Simulation summary

compound & symmetry & case & measured & functional & result \\
\hline
Ge$_{3}$SiO$_{8}$ & C2/m & -1% strain applied along the [001] axis & - & r²SCAN & a-axis lattice constant 8.737 angstrom; lattice parameter b 5.666 angstrom; cell length c 4.319 angstrom; density 5.810 g/cm^3; mean distance to the closest neighbouring atom 1.821 angstrom; minimum distance from Ge to its nearest neighbors 1.853 angstrom \\
Cs$_{2}$MgMnF$_{6}$ & R3m & - & - & PBE+U & a-axis lattice constant 6.302 angstrom; cell length c 30.35 angstrom \\
GeSi$_{3}$C$_{4}$ & Cm & -1% isotropic strain within the (001) plane & - & GGA-PBE & a-axis lattice constant 9.788 angstrom; lattice parameter b 2.834 angstrom; cell length c 6.694 angstrom; density 3.805 g/cm^3; mean distance to the closest neighbouring atom 1.796 angstrom; minimum distance from C to its nearest neighbors 1.522 angstrom \\
Al6P2As3Sb & Cm & -0.8% uniaxial strain along [001] & - & GGA-PBE & a-axis lattice constant 7.016 angstrom; lattice parameter b 12.15 angstrom; cell length c 6.597 angstrom; density 3.369 g/cm^3; mean distance to the closest neighbouring atom 2.440 angstrom; minimum distance from P to its nearest neighbors 2.391 angstrom \\
SrPbGe2O6 & P4/mmm & +1.5% uniaxial strain along [001] & - & GGA-PBEsol & a-axis lattice constant 5.379 angstrom; cell length c 3.882 angstrom; density 7.926 g/cm^3; mean distance to the closest neighbouring atom 2.067 angstrom; minimum distance from Sr to its nearest neighbors 2.689 angstrom; first-shell Sr bond distance (max.) 2.697 angstrom \\
Ag$_{2}$In$_{2}$SeTe$_{3}$ & P1 & - & - & GGA-PBEsol & a-axis lattice constant 6.332 angstrom; lattice parameter b 6.356 angstrom; cell length c 7.680 angstrom; density 5.975 g/cm^3; mean distance to the closest neighbouring atom 2.669 angstrom \\
Ti$_{2}$WFe$_{9}$ & R3m & - & - & GGA-PBE & a-axis lattice constant 5.115 angstrom; cell length c 19.66 angstrom \\
MgRuSn4 & I4/mcm & +1.2% biaxial strain in the (001) plane & unstrained MgRuSn4 (I4/mcm): a = 6.747, c = 11.181 Å (diffraction) & GGA-PBE & a-axis lattice constant 6.933 angstrom; cell length c 11.32 angstrom; density 7.329 g/cm^3; mean distance to the closest neighbouring atom 2.876 angstrom; minimum distance from Ru to its nearest neighbors 2.829 angstrom; first-shell Ru bond distance (max.) 2.900 angstrom \\
InAlSb$_{2}$ & P3m1 & - & - & GGA-PBEsol & a-axis lattice constant 4.469 angstrom; cell length c 7.365 angstrom; density 5.023 g/cm^3; mean distance to the closest neighbouring atom 2.710 angstrom \\
fluorite-type SrCl2 & Fm-3m & - & a = 7 Å (cubic), density 3.052 g/cm³ (fluorite, 300 K, X-ray) & GGA-PBE & a-axis lattice constant 7.043 angstrom; density 3.013 g/cm^3; mean distance to the closest neighbouring atom 3.050 angstrom; minimum distance from Sr to its nearest neighbors 3.050 angstrom; first-shell Sr bond distance (max.) 3.050 angstrom \\
CdGa$_{2}$S$_{4}$ & Fd$\bar{3}$m & - & CdGa2S4 (defect chalcopyrite, I-4): density 4.03 g/cm³ & r²SCAN & a-axis lattice constant 10.42 angstrom; density 4.462 g/cm^3; mean distance to the closest neighbouring atom 2.476 angstrom; minimum distance from S to its nearest neighbors 2.473 angstrom; first-shell S bond distance (max.) 2.500 angstrom \\
LiFePO4 & I-4 & no spin & LiFePO4 (olivine, Pnma): density 3.6 g/cm³ (theoretical density) & GGA-PBEsol & a-axis lattice constant 4.295 angstrom; cell length c 8.828 angstrom; density 3.217 g/cm^3; mean distance to the closest neighbouring atom 1.664 angstrom \\
GaAlNP & Cm & - & - & GGA-PBEsol & a-axis lattice constant 12.80 angstrom; lattice parameter b 3.487 angstrom; cell length c 6.039 angstrom; density 3.931 g/cm^3; mean distance to the closest neighbouring atom 2.053 angstrom; angle β between the conventional lattice vectors a and c 117.4 degrees \\
SrFeTaO5 & C2/c & - & - & PBE+U & a-axis lattice constant 7.090 angstrom; lattice parameter b 9.391 angstrom; cell length c 7.623 angstrom; angle β between the conventional lattice vectors a and c 114.7 degrees \\
B$_{2}$AlP$_{2}$As & P3m1 & - & - & GGA-PBE & a-axis lattice constant 3.484 angstrom; cell length c 8.768 angstrom; density 3.341 g/cm^3; mean distance to the closest neighbouring atom 2.044 angstrom \\
HfTiS4 & P-4m2 & at 12 GPa & - & GGA-PBE & a-axis lattice constant 4.181 angstrom; cell length c 6.030 angstrom; density 5.586 g/cm^3; mean distance to the closest neighbouring atom 2.433 angstrom; minimum distance from Hf to its nearest neighbors 2.466 angstrom; first-shell Hf bond distance (max.) 2.466 angstrom \\
MoRe$_{2}$Se$_{4}$ & P1 & - & - & r²SCAN & a-axis lattice constant 6.727 angstrom; lattice parameter b 6.731 angstrom; cell length c 6.732 angstrom; density 8.598 g/cm^3; mean distance to the closest neighbouring atom 2.528 angstrom; minimum distance from Mo to its nearest neighbors 2.539 angstrom \\
IrPt$_{2}$NiSi$_{4}$ & Pm & -0.75% isotropic strain within the (100) plane & - & GGA-PBE & a-axis lattice constant 5.472 angstrom; lattice parameter b 3.510 angstrom; cell length c 5.948 angstrom; density 10.95 g/cm^3; mean distance to the closest neighbouring atom 2.389 angstrom; minimum distance from Si to its nearest neighbors 2.363 angstrom \\
LiFeP$_{2}$O$_{7}$ & P2$_{1}$ & - & a = 4.809, b = 8.057, c = 6.928 Å (neutron powder diffraction, on the paper's own axes) & PBE+U & a-axis lattice constant 4.903 angstrom; lattice parameter b 8.229 angstrom; cell length c 7.021 angstrom; angle β between the conventional lattice vectors a and c 108.6 degrees \\
zinc-blende SiGe & F$\bar{4}$3m & - & - & GGA-PBEsol & a-axis lattice constant 5.539 angstrom; density 3.936 g/cm^3; mean distance to the closest neighbouring atom 2.399 angstrom \\
K2NaAlF6 & Fm-3m & -1% biaxial strain in the (111) plane & unstrained K2NaAlF6 (Fm-3m): a = 8.118 Å (295 K, powder X-ray diffraction); unstrained K2NaAlF6 (elpasolite, Fm-3m): density 3.002 g/cm³ (calculated from X-ray cell) & GGA-PBEsol & a-axis lattice constant 8.088 angstrom; density 3.041 g/cm^3; mean distance to the closest neighbouring atom 2.064 angstrom; minimum distance from Na to its nearest neighbors 2.227 angstrom; first-shell Na bond distance (max.) 2.227 angstrom; lattice strain perpendicular to the (111) planes 0.760 % \\
L12 Ni$_{3}$Si & - & - & a = 3.507 Å (Cu3Au type), density 7.857 g/cm³ (X-ray) & GGA-PBEsol & a-axis lattice constant 3.461 angstrom; density 8.178 g/cm^3; mean distance to the closest neighbouring atom 2.447 angstrom; minimum distance from Si to its nearest neighbors 2.447 angstrom; first-shell Si bond distance (max.) 2.447 angstrom \\
FeSe & Cmme & - & a = 5.309, b = 5.331, c = 5.487 Å (50 K, neutron powder diffraction, on the paper's own axes); FeSe (P4/nmm): density 6.7 g/cm³ (300 K) & rev-vdW-DF2 & a-axis lattice constant 5.085 angstrom; lattice parameter b 5.177 angstrom; cell length c 5.574 angstrom; density 6.103 g/cm^3; mean distance to the closest neighbouring atom 2.331 angstrom \\
WTiO$_{4}$ & Cmmm & +1% isotropic strain within the (010) plane & - & GGA-PBE & a-axis lattice constant 6.744 angstrom; lattice parameter b 6.888 angstrom; cell length c 2.898 angstrom; density 7.296 g/cm^3; mean distance to the closest neighbouring atom 2.000 angstrom; minimum distance from O to its nearest neighbors 1.985 angstrom \\
ScInN$_{2}$ & R$\bar{3}$m & +1.6% strain applied along the [0001] axis & - & GGA-PBEsol & a-axis lattice constant 3.242 angstrom; cell length c 15.82 angstrom; density 6.499 g/cm^3; mean distance to the closest neighbouring atom 2.270 angstrom; minimum distance from Sc to its nearest neighbors 2.251 angstrom; first-shell Sc bond distance (max.) 2.251 angstrom \\
Ga$_{2}$Al$_{2}$SnO$_{8}$ & C2/m & +2% strain applied along the [001] axis & - & GGA-PBE & a-axis lattice constant 12.02 angstrom; lattice parameter b 3.055 angstrom; cell length c 9.800 angstrom; density 4.920 g/cm^3; mean distance to the closest neighbouring atom 1.896 angstrom; minimum distance from Sn to its nearest neighbors 2.060 angstrom \\
PdNi3 & P4/mmm & - & - & GGA-PBEsol & a-axis lattice constant 2.576 angstrom; cell length c 6.949 angstrom; density 10.17 g/cm^3; mean distance to the closest neighbouring atom 2.463 angstrom \\
AgIn$_{2}$ & C2/m & - & - & GGA-PBEsol & a-axis lattice constant 10.21 angstrom; lattice parameter b 4.241 angstrom; cell length c 3.144 angstrom; density 8.645 g/cm^3; mean distance to the closest neighbouring atom 3.049 angstrom; angle β between the conventional lattice vectors a and c 107.6 degrees \\
W$_{3}$MoTe$_{8}$ & P$\bar{6}$m2 & - & - & rev-vdW-DF2 & a-axis lattice constant 3.535 angstrom; cell length c 28.21 angstrom; density 9.075 g/cm^3; mean distance to the closest neighbouring atom 2.735 angstrom; minimum distance from W to its nearest neighbors 2.737 angstrom; first-shell W bond distance (max.) 2.737 angstrom \\
RbGe$_{3}$VO$_{9}$ & P$\bar{6}$c2 & - & - & PBE+U & a-axis lattice constant 7.050 angstrom; cell length c 10.03 angstrom \\
PbZnSSe & P4/mmm & - & - & r²SCAN & a-axis lattice constant 3.988 angstrom; cell length c 5.811 angstrom; density 6.894 g/cm^3; mean distance to the closest neighbouring atom 2.820 angstrom; minimum distance from Zn to its nearest neighbors 2.820 angstrom; first-shell Zn bond distance (max.) 2.905 angstrom \\
Y$_{2}$Ni$_{2}$In & P4/mbm & - & - & GGA-PBE & a-axis lattice constant 7.378 angstrom; cell length c 3.682 angstrom \\